{"compound": "Bi3GaSe3Te3", "system": "sheet, on the lattice of Bi3SbSe3Te3", "method": "WC", "ionization energy [eV]": 5.53}
{"compound": "Ag5Pb2O6", "space_group": "P-31m, No. 162", "system": "under biaxial strain of -1.5% in the (11-20) plane", "experimental value": "unstrained Ag5Pb2O6 (P-31m): a = 5.932, c = 6.41 Å", "method": "PBE", "lattice constant a [Å]": 6.018, "lattice constant c [Å]": 6.405, "density [g/cm³]": 8.534, "mean distance to the nearest neighbour [Å]": 2.169, "shortest distance from Pb to its first shell of neighbours [Å]": 2.271, "longest distance from Pb to its first shell of neighbours [Å]": 2.286}
{"compound": "Ru2GeSi", "space_group": "P21, No. 4", "system": "-1.5% [010] uniaxial strain", "experimental value": "unstrained RuSi0.5Ge0.5 (alloy, P213): band gap 0.2 eV (electrical transport)", "method": "HSE06", "remark": "doubtful: the step to a band edge, which was taken from another method's bands, may not hold here", "calculated smallest direct gap [eV]": 0.613}
{"compound": "Ta3Co8Al", "space_group": "R3m, No. 160", "method": "PBE", "magnetic moment [μB per atom]": 0.28}